Experimentally, BaNbO3 (Pm-3m) has a volume of 13.18 Å³/atom (diffraction). Calculations on cubic perovskite BaNbO3 (space group Pm-3m) with r2SCAN yield a mean atomic volume of 14 Å³/atom. With PBEsol, we obtain for Cu₃Ta₁₃ (space group Amm2, No. 38) a density of states within about 0.4 eV of the Fermi energy of 0.879 states/eV per atom. With r2SCAN+D3(BJ)-ATM, we obtain for Y₃ScO₆ (space group R3, No. 146) (-0.8% [0001] uniaxial strain) a mean atomic volume of 14 Å³/atom. With LDA, we obtain for Ge7Si (space group P-4m2) (-1% uniaxial strain along [100]) a mean atomic volume of 22 Å³/atom. With PBEsol, we obtain for Sc₂TeSe (space group Cm, No. 8) a calculated band gap of 0.0 eV. With RS-DDH, we obtain for Cd₂Ge₃O₈ (space group C2/m, No. 12) (+2.4% [100] uniaxial strain) a calculated band gap of 4.0 eV. With MGGAC, we obtain for GeSSe (space group Ima2, No. 46) (constrained to the SiSSe lattice) a hole effective mass (harmonic mean over directions) of 1.916 mₑ. As measured, unstrained ZnO (P63mc) has a band gap of 3.2 eV (bulk). Calculations on ZnO (zinc oxide) (space group P3m1, No. 156) (-2.4% [112̄0] uniaxial strain) with HSE06 yield a calculated lowest direct band-gap energy E_dir of 2.377 eV and a median energy of optical excitations of 10.18 eV. Calculations on NaAlSe₂ (space group I4̄2d, No. 122) (-1.6% [110] uniaxial strain) with HSE06 yield a conduction-band effective mass of 0.24 mₑ. With HSE06, we obtain for SrPdPb3 (space group I4mm) a calculated band gap of 0.0 eV. Calculations on Cu₄Co₃IrTe₈ (space group R3̄m, No. 166) with SevenNet-l3i5 (machine-learned potential) (remark: without LO-TO splitting) yield a top zone-centre optical mode of 274 1/cm. With PBEsol, we obtain for MnPd₄CuGa₂ (space group P4/mmm, No. 123) (pressure: 1.5 GPa) a ΔV/V of -0.852 %.